Computed values

Task: estimate the HSE03 result for a neutral aluminum antisite on the niobium site (AlNb) in AlNbO4 (aluminum niobate) (I-4m2, #119) (30-atom supercell).
Answer: calculated largest energy gap near the Fermi level 1.901 eV, calculated energy gap between occupied and unoccupied states 1.787 eV, net spin magnetisation per cell 2 μB and largest atomic spin magnetic moment 0.687 μB

Task: estimate the HSE06+D3(BJ)-ATM result for V substituting for Ge (5-fold site) in GeO2 (C2/m) (1 in 12) (remark: doubtful).
Answer: calculated largest energy gap near the Fermi level 2.753 eV
As measured, undoped GeO2 (rutile, P42/mnm) has a band gap of 4.68 eV (10 K, optical absorption).

Task: estimate the AM05 result for aluminum-site cadmium (CdAl) (site 2 of 4) in Al2InN3 (P3m1, #156) (substitution level 1/12).
Answer: calculated largest energy gap near the Fermi level 0.812 eV and calculated energy gap between occupied and unoccupied states 0.000 eV

Task: estimate the PBEsol0 result for a neutral Sc vacancy (site 2 of 3) in Sc5InN6 (P2/m) (24-atom cell) (remark: doubtful: the moment doesn't fit the electron count, so bands are partly filled on this k-mesh).
Answer: calculated largest energy gap near the Fermi level 1.560 eV, calculated energy gap between occupied and unoccupied states 0.000 eV, net spin magnetisation per cell 1.5 μB and largest atomic spin magnetic moment 0.326 μB

Q: What does PBE+U give for copper-site lead (PbCu) in cuprite cuprous oxide (substitution level 1/16)?
A: The calculated largest energy gap near the Fermi level is 0.951 eV and the calculated energy gap between occupied and unoccupied states is 0.000 eV.
Measurements on undoped Cu2O (Pn-3m) find a band gap of 2.2 eV (direct).

Q: What does PBE give for zinc-site aluminum (AlZn) (site 2 of 3) in ordered Mg0.5Zn0.5O (P3m1, #156) (substitution level 1/9)?
A: The calculated largest energy gap near the Fermi level is 1.330 eV and the calculated energy gap between occupied and unoccupied states is 0.000 eV.
As measured, Mg0.5Zn0.5O (alloy) has a band gap of 4.5 eV (film).

Q: What does HSE03 give for spinel zinc orthostannate (Fd-3m, #227)?
A: The calculated largest energy gap near the Fermi level is 2.085 eV and the calculated energy gap between occupied and unoccupied states is 2.085 eV.

Q: What does PBEsol0 give for a neutral missing tellurium atom (VTe) (site 1 of 4) in GeBi4Te7 (P-3m1, #164) (36-atom supercell)?
A: The calculated largest energy gap near the Fermi level is 1.311 eV and the calculated energy gap between occupied and unoccupied states is 1.311 eV.
When undoped GeBi4Te7 (layered, alternating Bi2Te3 quintuple and GeBi2Te4 septuple layers, PbBi4Te7 type, P-3m1) is measured, the band gap is 0.17 eV (single crystal, 23 K, ARPES).